DFT results

Crystal  Space group  Case  Theory  Result  experiment
RbLi₂PSe₄  I4̄2m  -  r2SCAN+rVV10  net magnetization 0.00 μ_B/atom  -
α-gallia  -  -  B3LYP  cell volume per atom 9.9 Å^3/atom  Ga2O3 (C2/m): volume = 10.44 Å³/atom (273 K, diffraction)
HgGeSb₂  I4̄2d  (114) face  r2SCAN+rVV10  surface energy γ 0.55 J/m²  -
BaAu₂O₄  I4₁/a  start: r²SCAN  GW (G0W0 from r2SCAN)  calculated electronic band gap 3.16 eV  -